Computed values

Task: estimate the PET-MAD-S 1.6+D3(BJ) (machine-learned potential) result for CaNiF6 (R-3) (+1.5% uniaxial strain along [1-100]).
Answer: atomic volume 12.8 Å^3/atom

Task: estimate the BEEF-vdW result for HfSiSe4 (I41/amd).
Answer: atomic volume 25.2 Å^3/atom

Q: What does PET-MAD-S 1.6 (machine-learned potential) give for PdSb2 (palladium diantimonide) (#58)?
A: The atomic volume is 24.0 Å^3/atom.
When PdSb2 (Pa-3) is measured, the volume is 22.51 Å³/atom (diffraction).

Task: estimate the r2SCAN+rVV10 result for VNi2Ga (P4/mmm).
Answer: atomic volume 11.7 Å^3/atom
As measured, VNi2Ga (Fm-3m) has a volume of 12.23 Å³/atom (diffraction).

Task: estimate the r2SCAN+SOC result for Sr2BiSbO6 (#148) (at p = 2 GPa).
Answer: atomic volume 14.6 Å^3/atom

Q: What does PBEsol give for Ba2SrCl6 (P-62m)?
A: The atomic volume is 26.7 Å^3/atom.

Task: estimate the EAM (force field) result for Ni4Au (#166) (at p = 8 GPa).
Answer: atomic volume 11.8 Å^3/atom

Task: estimate the r²SCAN result for CdAs2 (cadmium diarsenide) (#98) (uniaxial strain ε = -0.8% along [110]).
Answer: atomic volume 25.3 Å^3/atom

Q: What does HSE06 give for Cu2HgGeSe2Te2 (#42) (+0.8% isotropic strain within the (010) plane)?
A: The atomic volume is 26.4 Å^3/atom.

Q: What does BEEF-vdW give for Al2SSe2 (#9)?
A: The atomic volume is 25.2 Å^3/atom.

Q: What does HSE06 give for CdZn4S3Te2 (#160) (+0.75% isotropic strain within the (11-20) plane)?
A: The atomic volume is 24.8 Å^3/atom.

Task: estimate the HSE06 result for Sr3SiO (Imma).
Answer: atomic volume 25.6 Å^3/atom
In the lab, Sr3SiO (Pnma) shows a volume of 25.54 Å³/atom (diffraction).

Q: What does r²SCAN give for KInI2 (#160)?
A: The atomic volume is 44.2 Å^3/atom.

Q: What does PET-OMAD-S (machine-learned potential) give for SrAu2Al3 (P6/mmm)?
A: The atomic volume is 19.4 Å^3/atom.

Task: estimate the mBEEF result for SnGeSTe (#6) (-1% isotropic strain within the (100) plane).
Answer: atomic volume 28.0 Å^3/atom

Q: What does r²SCAN give for HfO2 (hafnium(IV) oxide) (#137) (uniaxial strain ε = +1.5% along [001])?
A: The atomic volume is 11.1 Å^3/atom.
As measured, unstrained HfO2 (P21/c) has a volume of 11.53 Å³/atom (diffraction).

Q: What does BEEF-vdW give for AgSbS2 (Pnma)?
A: The atomic volume is 25.3 Å^3/atom.
As measured, AgSbS2 (C2/c) has a volume of 23.17 Å³/atom (diffraction).

Task: estimate the SCAN result for NiB (Cmcm).
Answer: atomic volume 7.8 Å^3/atom
As measured, it has a volume of 8.02 Å³/atom (diffraction).

Task: estimate the HSE06 result for Hf4Fe (#87) (at p = 6 GPa).
Answer: atomic volume 19.2 Å^3/atom

Q: What does HSE06 give for ZrNiAuAl (P-3m1)?
A: The atomic volume is 16.4 Å^3/atom.

Task: estimate the PET-OMAD-S (machine-learned potential) result for In2AlP2As (#119) (at p = 3 GPa).
Answer: atomic volume 23.5 Å^3/atom

Task: estimate the PBEsol+D3 result for Ca4AsSbO (I4mm).
Answer: atomic volume 23.2 Å^3/atom

Task: estimate the PBEsol result for Sc2AlIn3Se6 (#8).
Answer: atomic volume 23.9 Å^3/atom

Task: estimate the r²SCAN result for GaAlP2 (#160) (at p = 6 GPa).
Answer: atomic volume 19.2 Å^3/atom